Within PBEsol, a (10-10) film of ZrGe (about 10 Å thick, with Al for the outermost Ge) is found to have a calculated energy band gap of 0.00 eV. Measurements on LiTaO3 (R3c) find a band gap of 4.5 eV (UV absorption edge). Within HSE06@PBE, ilmenite-type lithium metatantalate (space group R-3, rhombohedral) is found to have a calculated energy band gap of 6.29 eV. In experiments on bulk Nb2AlC (MAX phase, P63/mmc), the band gap is 0 eV (a metal, no gap). The (10-10) surface of Nb2AlC MAX phase (space group P63/mmc) (10.7 Å film) was studied in PBEsol, where its calculated energy band gap equals 0.00 eV. Within r²SCAN, an atomically thin sheet of SnSTe (space group P3m1, trigonal) (thickness of 2 layers) is found to have a calculated energy band gap of 0.00 eV. As measured, bulk RuAl2 (Fddd) has a band gap of 0.3 eV (polycrystal, 95% dense, Arrhenius fit of resistivity above 500 K). Within PBE, the (110) surface of RuAl2 (space group I4/mmm) (13.3 Å film) is found to have a calculated energy band gap of 0.00 eV. a Ba4HgCdSn2(10-10) slab (space group R-3m, rhombohedral) (film 8.7 angstroms in thickness) was studied in HSE06+D3(BJ)-ATM, where its calculated energy band gap equals 0.00 eV. Within RPBE+D3, the (11-20) surface of Zn3SeTe2 (space group P3m1) (4.3 Å film) is found to have a calculated energy band gap of 2.48 eV. Within vdW-DF-cx, Fe2CuNi (space group P4/mmm) is found to have a calculated energy band gap of 0.00 eV. Measurements on bulk CdSe (α, P63mc) find a band gap of 1.74 eV (298 K). a wurtzite cadmium(II) selenide(11-20) slab (space group P6_3mc, hexagonal) (film 4.3 angstroms in thickness) was studied in HSE06@PBE, where its calculated energy band gap equals 2.97 eV. In experiments on bulk AgGaSe2 (chalcopyrite, I-42d), the band gap is 1.8 eV (298 K). Within PBE, a chalcopyrite silver gallium diselenide(110) slab (film 4.3 angstroms in thickness) is found to have a calculated energy band gap of 2.16 eV. Within PBE, Al6P2Sb3As (space group Cm) is found to have a calculated energy band gap of 0.69 eV. Within PBE, Nb5VSn2 (space group P-4m2, tetragonal) is found to have a calculated energy band gap of 0.00 eV.